MN12-L gives RuNi₂Cu (P-6m2) a DOS near E_F (about ±0.2 eV) of 0.876 states/eV per atom and a mean Fermi velocity ⟨v_F⟩ of 3.862 10⁵ m/s.

SevenNet-l3i5 (machine-learned potential) gives K₂AcLaSe₄ (P2/m) a volume of 34.2 Å^3/atom.

PET-OMAD-S (machine-learned potential) gives TiIrRuCu (Pmmm) an E_f of -0.39 eV/atom.

SOGGA gives Pd₄InGaAl₄ (C2/m) (-1% axial strain in the [001] direction) a DOS near E_F (about ±0.2 eV) of 0.252 states/eV per atom, an E_strain of 0.813 meV per atom and a longitudinal stress in uniaxial tension (+) or compression (−) of -1.568 GPa.

mTASK predicts that BaCoCu₂O₄ (P4/mmm) has a magnetic moment of 0.31 μB/atom.

LDA predicts that RbCa2Cl5 (Immm) (at 1.5 GPa) has a volume of 24.0 Å^3/atom.

PBEsol predicts that Pb₄SeTe₃ (Cmmm) has a cell parameter a of 8.992 angstrom, a b of 12.73 angstrom, a unit-cell edge length c of 4.497 angstrom, a density ρ of 8.328 g/cc and an average distance from each atom to its closest neighbor of 3.143 angstrom.

HSE06 gives BaIn₂H₂ (P-3m1) a theoretical energy gap of 0.00 eV.

r²SCAN+rVV10 predicts that ZnWSe4 (C2/c) (at 3 GPa) (remark: doubtful: the average over energy may be far from the value at the Fermi level itself, and can even change the other way) has a DOS near E_F (about ±0.4 eV) of 0.284 states/eV per atom.

rev-vdW-DF2 predicts that tin monoselenide (Cmc2₁) has a volume of 27.2 Å^3/atom. Experiment gives SnSe (Fm-3m) a volume of 27.27 Å³/atom (diffraction).

r²SCAN+rVV10 gives SnSi2Ge3 (Imm2) a volume of 23.4 Å^3/atom.

r²SCAN predicts that TiSSe (P-3m1) (remark: doubtful: it includes the strain energy of another functional's geometry) has an E_f of -1.41 eV/atom.

PBEsol+DMFT gives YTiB₄ (P6/mmm) a theoretical energy gap of 0.00 eV.

r²SCAN predicts that BaSrScAsO6 (F-43m) has a theoretical energy gap of 3.69 eV.

r²SCAN gives BaPb₂ (P-3m1) (remark: without LO-TO splitting) a highest optical phonon frequency at Γ of 106 1/cm.

MACE-MPA-0 (machine-learned potential) predicts that Sc₂O (P-3m1) has a volume of 15.4 Å^3/atom.

PET-MAD-S 1.6 (machine-learned potential) predicts that chalcopyrite zinc tin nitride (I-42d) (-1% axial strain in the [001] direction) has a volume of 13.4 Å^3/atom.

PBEsol predicts that Ge₅Si₃C₆ (Cm) has a S-wave velocity of the polycrystalline material of 4.369 km s⁻¹ and an elastic-constant Debye temperature T_D of 619.0 K.

r²SCAN gives CaCd₂ZnO₄ (Imma) an electron effective mass of 0.22 mₑ.

GFN1-xTB (tight binding) predicts that GaAl₃As₃Sb (Pmm2) (remark: without LO-TO splitting) has a highest optical phonon frequency at Γ of 374 1/cm.

PBEsol gives MgLaCu₂ (Fm-3m) (+3.6% biaxial strain parallel to (111), zero out-of-plane strain) (remark: doubtful) an E_strain of 18.58 meV per atom.

r²SCAN+D3(BJ)-ATM predicts that ZnSeF (C2) (under biaxial strain of +2.4% in the (001) plane) has an E_strain of 4.415 meV per atom and an average of the two in-plane principal stresses (tension taken as positive) of 1.404 GPa.

PET-MAD-S 1.6 (machine-learned potential) predicts that Rb₂PbCd₂S₄ (C2/m) has an E_f of -1.02 eV/atom.

PET-OMat-S (machine-learned potential) predicts that In₄GaAsBi₄ (R3m) has a bulk modulus of 33 GPa.

TM predicts that In₂GaAl₂N₅ (I-4m2) has a volume of 12.5 Å^3/atom.

MACE-MPA-0 (machine-learned potential) predicts that V₂CO (P4/mmm) (remark: not the ground state) has an elastic stiffness constant C44 of 68.77 GPa, a ν_H of 0.265, a longitudinal sound velocity v_l (polycrystalline) of 7.169 km s⁻¹, a S-wave velocity of the polycrystalline material of 4.052 km s⁻¹ and an elastic-constant Debye temperature T_D of 606.4 K.

HSE06 predicts that RuPtO4 (Cmmm) has a magnetic moment of 0.33 μB/atom.

LDA predicts that MgY2ScAs (P4/mmm) has a DOS near E_F (about ±0.2 eV) of 1.223 states/eV per atom.

r²SCAN gives BeZnTe₂ (R3m) (under biaxial strain of +3% in the (0001) plane) an E_strain of 15.89 meV per atom and an average of the two in-plane principal stresses (tension taken as positive) of 3.188 GPa.

LDA predicts that Li₄SrP₂ (R-3m) has a volume of 16.8 Å^3/atom.

HSE06+D3(BJ) gives YZnNS (R-3m) a volume of 16.7 Å^3/atom.

PBEsol gives Ba₂LaTaO₆ (I4/m) a lowest Γ-point phonon frequency excluding acoustic modes (imaginary reported as negative) of -51.77 1/cm.